Calculated properties

Compound, Space group, System, experiment, Theory, Result
cubic VNi7, "Fm-3m, #225", -, -, DFT (PBEsol), a 6.966 Å; density ρ 9.076 g/cm3; mean nearest-neighbour (NN) spacing 2.463 Å; minimum first-shell distance around Ni 2.463 Å; maximum distance from Ni to its first-shell neighbors 2.463 Å
tetragonal AgCd2AlSe4, "I-42m, #121", -, -, r2SCAN meta-GGA, cell volume per atom 27 Å³ per atom
rhombohedral Y2Ru3Cu, "R-3m, #166", +3.6% equibiaxial strain in (0001), -, PET-MAD-S 1.6 (machine-learned potential), E(ε) − E(0) 33.81 meV/atom; mean in-plane stress (negative in compression) 8.156 GPa
CsCl-type TiRu, -, -1.5% uniaxial deformation along [111], unstrained TiRu (Pm-3m): volume = 14.47 Å³/atom (diffraction), SCAN+rVV10, cell volume per atom 14 Å³ per atom